Calculated properties

Crystal; Space group; System; observed; Theory; Cell volume per atom [A^3/atom]
BeNiP; F-43m; -; -; DFT (r2SCAN); 11
TiCaLi2O4; Pmn21; -; -; DFT (r2SCAN); 12
Pb2PdSn3O12; Cmmm; -; -; r2SCAN+rVV10; 12
Au2MgF8; P21/c; -; volume = 14.02 Å³/atom (diffraction); DFT (r2SCAN); 14
Ti4C3; Pm-3m; -; -; DFT (r2SCAN); 11
K2Li2BaNiAs2S2; Pmma; -; -; r2SCANh; 24
rutile VO2; -; treated as non-magnetic; VO2 (P42/mnm): volume = 9.77 Å³/atom (diffraction); DFT (r2SCAN); 10
ZnLaSi; P-6m2; -; -; DFT (r2SCAN); 23
Cd2SF2; P-3m1; -; -; r2SCAN+rVV10; 16
KSc3O4; R-3m; -; -; DFT (r2SCAN); 12
Cs2SbOF5; Cm; -; -; r2SCAN+rVV10; 19
LiBTeO5; C2/c; -; -; DFT (r2SCAN); 10
NiTiGe; Pnma; -; -; DFT (r2SCAN); 14
Ti30TmC31; R-3; -; -; DFT (r2SCAN); 10
TcSb2; Pnnm; -; -; DFT (r2SCAN); 22
PoO2; Fm-3m; -; volume = 15.33 Å³/atom (diffraction); r2SCAN+U; 14
AlInO3; C2/m; -; -; DFT (PBEsol); 12
LaSr12Ba4SbS16; P-1; -; -; r2SCAN+rVV10; 29
ordered Ga0.25Al0.75P; Pmn21; -; -; r2SCAN+rVV10; 20
VBO4; I-4; -; -; r2SCAN+U; 14
ordered Ba0.75Sr0.25O2; C2/m; -; -; r2SCAN+rVV10; 16
Mn5O8; C2/m; -; volume = 10.42 Å³/atom (diffraction); DFT (r2SCAN); 10
ordered WSe0.5S1.5; Pnma; -; -; DFT (r2SCAN); 20
X2-Sc2SiO5; -; -; -; hybrid DFT (HSE06); 12